Calculations on Ag<sub>3</sub>HF<sub>2</sub> [No. 164] with r²SCAN yield a D<sub>calc</sub> of 7.755 g/cm³, a nearest-neighbor distance averaged over all atoms of 2.302 angstrom, a cell parameter a of 3.186 angstrom, a lattice constant c of 8.833 angstrom and a mean distance between the silver site and the 6 closest atoms of 2.367 angstrom.

Calculations on Cs<sub>5</sub>F<sub>4</sub>Cl [No. 12] with HSE06 yield a calculated lowest direct band-gap energy E<sub>dir</sub> of 6.537 eV.

Experiment gives ZnS (8-layer polytype, P63mc) a volume of 19.71 Å³/atom (diffraction). Calculations on 9R-zinc sulfide with SevenNet-l3i5+D3(BJ) (machine-learned potential) yield an atomic volume of 19.5 Å3/atom.

With HSE06+D3, we obtain for F [Cmce] (remark: doubtful: two programs disagree under rVV10) a cell parameter a of 5.174 angstrom and a b lattice parameter of 3.558 angstrom.

With LDA, we obtain for LaIrPt [No. 74] an atomic volume of 18.6 Å3/atom.

With GFN1-xTB (tight binding), we obtain for GaAl<sub>2</sub>P<sub>3</sub> [No. 44] (-2% uniaxial strain along [100]) an atomic volume of 21.5 Å3/atom.

With r²SCAN, we obtain for rhombohedral potassium niobate [No. 160] (+2.4% biaxial strain in the (11-20) plane) a strain-induced change in total energy of 10.05 meV per atom and a ⟨σ<sub>∥</sub>⟩ (tension positive) of 5.199 GPa.

With r²SCAN, we obtain for CaTi<sub>2</sub>O<sub>5</sub> [No. 5] a min. optical phonon freq. at Γ (imag. as negative) of -81.68 cm⁻¹.

In experiments on LaPtGe (I41md), a = 4.266, c = 14.965 Å (tetragonal LaPtSi-type, ordered ternary variant of alpha-ThSi2, 300 K, powder XRD). Calculations on LaPtGe [No. 109] with r²SCAN yield a D<sub>calc</sub> of 9.754 g/cm³, a nearest-neighbor distance averaged over all atoms of 2.747 angstrom, a cell parameter a of 4.294 angstrom, a lattice constant c of 15.02 angstrom and a mean distance between the platinum site and the 3 closest atoms of 2.491 angstrom.

Calculations on CaAu<sub>2</sub>In [No. 225] with PET-OMAD-S (machine-learned potential) (remark: without LO-TO splitting) yield a highest optical phonon frequency at Γ of 204 cm⁻¹.

Calculations on Ga3P2As [I-4m2] (on the lattice of Al3P2As) with LDA yield a calculated lowest direct band-gap energy E<sub>dir</sub> of 1.271 eV.

With TM, we obtain for Tl<sub>3</sub>ClBr<sub>2</sub> [No. 164] a formation energy per atom of -0.94 eV/atom.